crystal & space group & functional & volume per atom [Å3/atom] & measured \\
\hline
monoclinic PrSBr & P2₁/c & r²SCAN+rVV10 & 28.7 & - \\
rhombohedral ZnTi(SO₄)₃ & R3c & r2SCAN & 13.6 & - \\
Na2LaBiS4 & P2/m & r²SCAN+rVV10 & 24.3 & - \\
monoclinic CeHfF₇ & P2₁ & r²SCAN+U & 17.0 & - \\
RbYBe2Br8 & R-3 & r²SCAN+rVV10 & 28.9 & - \\
Cs2CaCuBr5 & Cmc21 & r²SCAN+rVV10 & 34.7 & - \\
MgWO4 & C2/c & r²SCAN+rVV10 & 11.7 & MgWO4 (P2/c): volume 10.98 Å³/atom (diffraction) \\
AlPS4 & I-4 & r2SCAN & 22.8 & AlPS4 (P222): volume 23.99 Å³/atom (diffraction) \\
cubic W₆AlSi & Pm3̄ & r2SCAN & 15.1 & - \\
tetragonal Ti₁₂PdZn₃ & P4/mmm & r2SCAN & 16.2 & - \\
LaAuSn & P-6m2 & r2SCAN & 26.8 & - \\
monoclinic ordered Rb₀.₅K₀.₅CdBr₃ & C2/c & r²SCAN+rVV10 & 33.1 & - \\
triclinic ZnVSF₅ & P1̄ & r²SCAN+U & 19.6 & - \\
tetragonal K₂ZrWN₄ & I4̄ & r2SCAN & 18.6 & - \\
rhombohedral Na₄BaBi₂ & R3̄m & r²SCAN+rVV10 & 32.6 & - \\
monoclinic Tl₃CuZn₂F₉ & C2/m & r²SCAN+U & 14.1 & - \\
monoclinic K₂SrPbCl₆ & P2₁/c & r²SCAN+rVV10 & 30.7 & - \\
orthorhombic FePt₃ & Cmmm & r2SCAN & 14.7 & FePt3 (Pm-3m): volume 14.42 Å³/atom (diffraction) \\
monoclinic Li₂CeSc₂Se₆ & C2/m & r2SCAN & 23.8 & - \\
monoclinic Ca₂BiRhO₆ & P2₁/c & r2SCAN & 12.5 & - \\
tetragonal ZrTiSb & P4/nmm & r2SCAN & 20.6 & - \\
CaSc3Ru2 & P4/mmm & r2SCAN & 21.2 & - \\
tetragonal Ti₅Al₂Sb & I4/mcm & r2SCAN & 17.4 & - \\
ZrBe13 & Fm-3c & r2SCAN & 8.9 & - \\